Calculated properties

| formula | space group | system | theory | remark | result | experimental value |
|---|---|---|---|---|---|---|
| tin(II) oxysulfate | P-421c, tetragonal | - | DD-r²SCANH with spin-orbit coupling | - | excess of the smallest direct bandgap over the fundamental bandgap at the DD-r2SCANH level 0.00 eV | - |
| Cr2PdO6 | Cmmm, orthorhombic | - | r2SCAN meta-GGA | the magnetic order is undecided | net spin moment 0.22 Bohr magnetons per atom | - |
| Cu3Ni5W | Pmm2, orthorhombic | (0 0 1) slab | r2SCAN meta-GGA | - | r2SCAN energy change on adsorption of H2O without dissociation -0.57 eV | - |
| V2CrBeB2O12 | C2, monoclinic | - | r²SCAN+rVV10 | - | ΔHf -2.37 eV atom⁻¹ | - |
| Zr3Ir4Si4 | Immm | - | r2SCAN meta-GGA | - | ΔHf -1.07 eV atom⁻¹ | - |
| BaZrSe3 | Pnma | - | vdW-DF3-opt2 | - | atomic volume 27.0 Å³ per atom | - |
| MgRb2I2Cl2 | I4/mmm, tetragonal | - | r²SCAN+rVV10 | - | shear modulus 10 GPa; Young's modulus 27 GPa | - |
| Zr11TiGe2N4Te2 | Pmm2 | - | r2SCAN meta-GGA | - | K0 154 GPa | - |
| pyrochlore yttrium hafnate | Fd-3m, cubic | - | DFT (PBEsol) | - | shear modulus 99 GPa; Young's modulus 250 GPa | - |
| AuIrNi4TaTe2 | C2/m, monoclinic | - | r2SCAN meta-GGA | - | ΔHf -0.24 eV atom⁻¹ | - |
| AlRu2Si2 | P4/mmm, tetragonal | (0 0 1) slab | r2SCAN meta-GGA | - | work function φ 4.49 eV | - |
| AuCu5Ge5BO18 | P1, triclinic | - | r²SCANh | - | net spin moment 0.00 Bohr magnetons per atom | - |
| Pt2CeO4 | I41/a, tetragonal | - | r²SCAN+U | the magnetic order is undecided | maximum atomic magnetic moment μ_max 0.61 Bohr magnetons; Js 0.07 T; abs(P(EF)) 85 %; magnetic energy difference ΔE = E_other − EFM (lowest-energy other order) 1 meV per magnetic atom | - |
| Ta2Hf4KSb3S18 | C2/m, monoclinic | - | r2SCAN meta-GGA | - | D_calc 4.11 g cm⁻³; energy above the convex hull of competing phases 23 meV atom⁻¹; energy of cohesion 4.88 eV atom⁻¹ | - |
| PbMg3Be8Te12 | P1 | - | HSEsol | - | D_calc 5.06 g cm⁻³ | - |
| YPd2Ga | P63/mmc | (11-20) surface | DFT (PBEsol) | - | surface formation energy 1.42 J/m^2 | - |
| ThCr2Si2-type Co2SrSi2 | - | - | r2SCAN meta-GGA | - | atomic volume 16.5 Å³ per atom | - |
| B2AsP | P3m1, trigonal | - | r²SCAN+rVV10 | - | atomic volume 12.6 Å³ per atom | - |
| Pt14ZnGe | R3m | - | r2SCAN meta-GGA | - | D_calc 19.67 g cm⁻³; energy above the convex hull of competing phases 45 meV atom⁻¹; energy of cohesion 5.45 eV atom⁻¹; total density of states (TDOS) at EF 1.13 per eV per atom | - |
| IrAlI2Br4 | C2/c, monoclinic | point defect Be_Al | derived from HSE06, and from the study of a defect (r²SCAN+rVV10, against HSE06's band edges, with one trapped carrier's self-interaction removed) | - | energy distance of the dopant acceptor level from the valence or conduction band edge, whichever is closer 0.75 eV | - |
| WAs2O7 | C2, monoclinic | - | r²SCAN+U | - | D_calc 5.21 g cm⁻³; energy above the convex hull of competing phases 66 meV atom⁻¹ | - |
| SnTiPbO6 | Pca21, orthorhombic | - | r²SCAN+rVV10 | - | net spin moment 0.00 Bohr magnetons per atom | - |
| Ir5FeMn2 | Amm2, orthorhombic | - | r2SCAN meta-GGA | - | atomic volume 13.7 Å³ per atom | - |
| Pt5Pd | Cmmm, orthorhombic | (1 5 1) slab | r2SCAN meta-GGA | - | surface formation energy 1.84 J/m^2 | - |
| Al17Co7FeGe3 | Amm2, orthorhombic | - | r2SCAN meta-GGA | the magnetic order is undecided | net spin moment 0.04 Bohr magnetons per atom | - |
| BaNdGaO4 | P212121 | - | r²SCAN+U | - | atomic volume 14.8 Å³ per atom | volume 14.85 Å³/atom (diffraction) |
| Sc4LaO6 | Cmcm, orthorhombic | - | r2SCAN meta-GGA | - | K0 172 GPa | - |
| Ir5Cs2O10 | C2/m, monoclinic | - | r2SCAN meta-GGA | - | K0 136 GPa | - |
| MoW2Fe2O12 | P21/c, monoclinic | - | r²SCAN+U | - | Li intercalation capacity 35 mAh/g | - |
| CuKSe2 | P4/mbm, tetragonal | - | r2SCAN meta-GGA | - | ΔHf -0.68 eV atom⁻¹ | - |
| Pt3B | P2221 | (010) surface | r2SCAN meta-GGA | - | work function φ 5.44 eV | - |
| In2ZnGeN4 | P-42m, tetragonal | - | r²SCAN+rVV10 | - | ΔHf -0.21 eV atom⁻¹ | - |